Calculated properties

ScPdGa [Pnma, #62], (001) slab, 11.2 Å thick layer by r2SCAN -> avg. NN distance rNN 2.604 Å, film thickness measured between the outermost atomic centers 10.11 Å, min. internuclear distance 2.446 Å
Au8MgIn15 [F-43m] by TM (remark: doubtful) -> mean density of states in a window of roughly ±0.4 eV centred on EF 0.316 states/eV per atom
TaRu2RhAl2 [P4mm, #99], neutral point defect Vac_Al (next to 5 Al, 4 Rh, 4 Ru and 1 Ta), 48-atom supercell, referenced to the pure elements by PET-MAD-S 1.6 (machine-learned potential) -> E_f 3.8 eV
6H-lead iodide, free-standing 2D crystal, 2-layer stack by GLLB-SC -> calculated direct band gap 4.127 eV [experimental value: PbI2 (R-3m): band gap = 2.8 eV (film, 2 layers, scanning tunnelling spectroscopy)]
HfZrV2Se8 [C2/m] by rVV10 (remark: doubtful: differences from other cells or methods may come from unequal k-meshes, smearings or other settings) -> spin polarisation in the vicinity of the Fermi level 69.24 %
AuAlS2 [P42/m, #84] by PBEsol -> volume per atom 25 Å^3/atom
Zn2OS [I-42d, #122], (110) slab, 5.2 Å thick layer by HSE06 -> electron affinity 3.6 eV
β1-Cu3Al, point defect Sb_Al, substituted fraction x = 1/8 by LDA -> mean density of states in a window of roughly ±0.4 eV centred on EF 0.270 states/eV per atom